Calculated properties

[DFT (PBEsol)] anatase-type SnO2 (I41/amd): softest optical mode frequency at q = 0 (negative if unstable) = 144.4 cm^-1, ⟨ε∞⟩ = 4.183, directionally averaged long-wavelength refractive index = 2.045; vs expt.: SnO2 (P42/mnm): electronic permittivity = 4.05 (average over crystal directions), refractive index = 1.997 (at 589 nm)
[HSE03] O9 Pb3 Sn1 Ti2 (P4mm, #99), -1% biaxial strain in the (001) plane: calculated direct band gap = 3.445 eV
[MACE-MPA-0 (machine-learned potential)] NaO (P42/mmc): atomic volume = 17.2 Å³/atom; vs expt.: NaO (P-62m): volume = 12.40 Å³/atom (diffraction)
[DFT (PBE)] ordered Ge0.5Si0.5O2 (I-4, #82): calculated bandgap energy = 5.29 eV
[PBEsol+D3(BJ)] B2SbAs (P-4m2): C33 = 240.8 GPa, C44 = 126.3 GPa, isotropic Poisson ratio (VRH) = 0.171, estimated Vickers hardness (empirical correlation) = 16.11 GPa, longitudinal wave speed cL in a polycrystal = 6.722 km s⁻¹, polycrystalline transverse sound velocity = 4.233 km s⁻¹
[DFT (PBEsol)] Ge2 N4 Sn1 (Cc, #9) (remark: doubtful): εs = 16.0
[PBE+D3(BJ)] selenious anhydride (Pmc21, #26), +2% biaxial strain in the (001) plane: harmonic mean of the directional hole effective masses = 2.754 m_e, E(ε) − E(0) = 2.287 meV/atom, mean biaxial stress (tension positive) = 1.314 GPa
[DFT (PBEsol)] Au1 Cu3 O2 (R-3m, #166), at 2.5 GPa: harmonic mean of the directional hole effective masses = 1.392 m_e